Calculated properties

## cubic Sr₃In₂Si₃O₁₂ (space group Ia-3d, no. 230)
r2SCAN results
ΔHf: -2.9 eV per atom

## monoclinic gallium(III) phosphate (space group C2, no. 5)
PBE results
ΔHf: -2.0 eV per atom
expt.: GaPO4 (trigonal, P3121): formation enthalpy = -1413 kJ/mol, or -2.441 eV/atom

## cubic CsRbTe (space group F-43m, no. 216)
HSE06 results
computed direct band gap: 3.00 eV

## orthorhombic Teflon (space group Pnma, no. 62)
r2SCAN+rVV10 results
rigidity modulus: 17 GPa
Young modulus: 42 GPa

## Ni3MnCl8 (space group P2/m)
r2SCAN+U results
energy above the lowest-energy combination of other phases: 7 meV per atom

## triclinic Ni₅V₂O₁₂ (space group P-1, no. 2)
HSE06 results
computed bandgap: 2.3 eV

## orthorhombic Na₃RuH₇ (space group Imm2, no. 44)
r2SCAN results
volume: 10 Å³/atom
expt.: Na3RuH7 (P42/mnm): volume = 11.13 Å³/atom (diffraction)

## Rb2NaAlAs2 (space group Ibam)
PBE results
volume: 30 Å³/atom

## orthorhombic V₂B₃ (space group Cmcm, no. 63)
r2SCAN results
ΔHf: -0.8 eV per atom
expt.: formation enthalpy = -345.18 kJ/mol, or -0.71551 eV/atom (298 K)

## K3NiOTe (space group P21/m)
r2SCAN results
volume: 30 Å³/atom

## monoclinic Na₃Mn₃BiP₂ (space group C2/m, no. 12)
r2SCAN results
density: 4.38 g/cm³
energy above the lowest-energy combination of other phases: 27 meV per atom
cohesion energy: 3.01 eV per atom

## hexagonal LiHgAs (space group P6₃mc, no. 186)
r2SCAN results
magnetic moment per atom: 0.0 μB/atom

## Ba(OH)2·H2O (space group Pmc21)
r2SCAN results
rigidity modulus: 18 GPa
Young modulus: 46 GPa

## triclinic BGGSe (space group P1, no. 1)
PBEsol results
computed bandgap: 1.4 eV
expt.: BaGa2GeSe6 (alloy, R3): band gap = 2.22 eV

## Cs2Sn2Se2S3 (space group C2/c)
HSE06 results
computed direct band gap: 2.16 eV

## orthorhombic Cr₄AlB₄ (space group Immm, no. 71)
PBE results
magnetic moment per atom: 0.0 μB/atom